Computed values

La₁₂Cu₅Si₃BSe₁₂S₁₆ in P1
functional: hybrid DFT (HSE06)
calculated least direct gap: 2.57 eV

CuCd4O5 in I4/m
functional: r²SCANh
calculated least direct gap: 1.71 eV
density: 8.05 g/cm³
energy above competing phases: 75 meV/atom

Sr₄ZnO₅ in P-1
functional: DFT (r2SCAN)
calculated least direct gap: 3.11 eV

GeNbSbO₅ in P2₁/c
functional: r²SCAN+rVV10
calculated least direct gap: 2.24 eV

AlHfBO5 in P21/c
functional: DFT (r2SCAN)
calculated least direct gap: 5.69 eV

Sr₄CoN₃ in Cmmm
functional: DFT (r2SCAN)
calculated least direct gap: 0.35 eV

AsSe₂ in P2₁
functional: hybrid DFT (HSE06)
calculated least direct gap: 1.33 eV

SnGeSiS₆ in P1, ISPIN = 1
functional: r²SCAN+rVV10
calculated least direct gap: 1.62 eV

BiCd₂Mn₂InTe₄ in Imm2
functional: hybrid DFT (HSE06)
calculated least direct gap: 1.18 eV

Mn₂BeAs₂ in P4₂/nmc
functional: hybrid DFT (HSE06)
calculated least direct gap: 0.79 eV

Ca₃NbO₅ in P2₁/c
functional: DFT (r2SCAN)
calculated least direct gap: 1.28 eV

MgMn₂Te₃ in Cmc2₁
functional: hybrid DFT (HSE06)
calculated least direct gap: 3.34 eV
calculated band gap with spin-orbit coupling: 3.06 eV

ErNi₂ScO₅ in P-1
functional: r²SCAN+U
remark: 4f levels left out
calculated least direct gap: 3.66 eV

NiSc₃O₆ in R-3
functional: hybrid DFT (HSE06)
calculated least direct gap: 2.56 eV
density: 4.29 g/cm³

delafossite CuScO2 in R-3m
functional: r²SCANh
calculated least direct gap: 3.29 eV
density: 4.60 g/cm³
energy above competing phases: 0 meV/atom
measured: optical gap 3.88 eV (3-layer polytype, powder, UV-vis absorption spectra)

AlNb3O6 in R-3c
functional: DFT (r2SCAN)
calculated least direct gap: 1.68 eV